DFT results

With rev-vdW-DF2, we obtain for ordered ReSe0.75Te1.25 in Cm a D(E) averaged from about 0.4 eV below to about 0.4 eV above E_F of 0.349 states/eV per atom.
With PET-OMat-S (machine-learned potential), we obtain for Cd6S4SeTe in P3m1 an elastic stiffness c44 of 13.50 GPa, a ν (Hill average) of 0.352, a longitudinal sound velocity v_l (polycrystalline) of 3.716 km s⁻¹, an aggregate shear-wave velocity V_S of 1.778 km s⁻¹ and a Θ_D (elastic) of 195.2 K.
With DFT (LDA), we obtain for NpIn3 in Pm-3m a Θ_D (elastic) of 254.1 K.
Calculations on Al2Ti2O7 in C2/m with hybrid DFT (HSE06) yield an E_f of -3.09 eV atom⁻¹.
Calculations on CaReF6 in R-3 with DFT-PBEsol yield a total magnetic moment per atom of 0.38 μB/atom.
With DFT (r2SCAN), we obtain for Zr2Li3Ga in Fmmm a volume per atom of 17.8 Å^3/atom.
With PET-OMat-S (machine-learned potential), we obtain for Zr2CoGe in P21/m (-1% biaxial strain in the (010) plane) a volume per atom of 17.8 Å^3/atom.
Calculations on carbon ditelluride (CTe2) in R-3c (at 1 gigapascals) with LC-ωPBE yield a theoretical direct band gap of 5.822 eV.
With r2SCANh, we obtain for Na2LiCoH6 in P-3m1 a theoretical band gap E_g of 3.56 eV.
With hybrid DFT (HSE06), we obtain for MnNi5Ga6 in Immm ((001) biaxial strain, ε = -2%) (remark: not the ground state; doubtful: it relaxed to a cell whose proportions differ from the given one's by over 8%) a D(E) averaged from about 0.4 eV below to about 0.4 eV above E_F of 0.268 states/eV per atom, a degree of spin polarisation around E_F of -10.61 %, a maximum atom-resolved spin moment of 4.031 μB, a strain energy per atom of 6.980 meV per atom and an avg. in-plane stress (+ = tension) of -4.612 GPa.
Calculations on L21-TiNi2Al ((001) biaxial strain, ε = -0.8%) with MEAM (force field) yield a strain energy per atom of 0.503 meV per atom and an avg. in-plane stress (+ = tension) of -0.960 GPa.
Calculations on Mg2SnTe4 in I-42m with DFT-PBEsol yield a B_0 of 20 GPa.
With DFT (r2SCAN), we obtain for strontium arsenide (Sr3As2) in Immm a theoretical band gap E_g of 0.38 eV.
In the lab, unstrained Cr2B (I4/mcm) shows a volume of 9.67 Å³/atom (diffraction). With DFT-PBEsol, we obtain for orthorhombic dichromium boride ((001) biaxial strain, ε = +1.2%) a volume per atom of 9.3 Å^3/atom.
With DFT-PBEsol, we obtain for La2HfRh4Ge3 in P-4m2 ((100) biaxial strain, ε = +2%) a D(E) averaged from about 0.2 eV below to about 0.2 eV above E_F of 0.533 states/eV per atom, a strain energy per atom of 7.681 meV per atom and an avg. in-plane stress (+ = tension) of 3.271 GPa.
With PET-OMAD-S (machine-learned potential), we obtain for V4RhPt in F-43m ((001) biaxial strain, ε = +1.2%) a strain energy per atom of 3.713 meV per atom and an avg. in-plane stress (+ = tension) of 3.721 GPa.
Calculations on GaAl3N3As in P3m1 with DFT (r2SCAN) yield a D(E) averaged from about 0.2 eV below to about 0.2 eV above E_F of 0.071 states/eV per atom.
As measured, LiPt2 (Fd-3m) has a = 7.6 Å (diffraction). Calculations on LiPt2 in Fd-3m with DFT-PBEsol yield a unit-cell parameter a of 7.343 Å, a theoretical density of 13.32 g/cm^3 and a ⟨d_NN⟩ of 2.746 Å.
Calculations on Ti3TaMn4 in C2/m with hybrid DFT (HSE06) (remark: doubtful: it includes the strain energy of another functional's geometry) yield an E_f of 0.54 eV atom⁻¹.
With PET-OMat-S (machine-learned potential), we obtain for WMoRuCo5 in C2 an aggregate shear-wave velocity V_S of 3.307 km s⁻¹ and a Θ_D (elastic) of 478.8 K.
Calculations on double perovskite BYNO ((001) biaxial strain, ε = +0.8%) with DFT (r2SCAN) yield a frequency of the lowest Γ-point optical mode (negative values denote imaginary frequencies) of -78.90 cm^-1.
Calculations on Zr4SnS10 in C2/m with rev-vdW-DF2 yield an effective mass of electrons of 0.58 m_0.
Calculations on C3H12AlN in R3m (keeping the C3H12GaN lattice) with rVV10 (remark: doubtful) yield a directionally averaged hole effective mass (harmonic mean) of 3.089 m_0.
Calculations on SrScF5 in Immm with hybrid DFT (HSE06) yield an E_f of -4.13 eV atom⁻¹.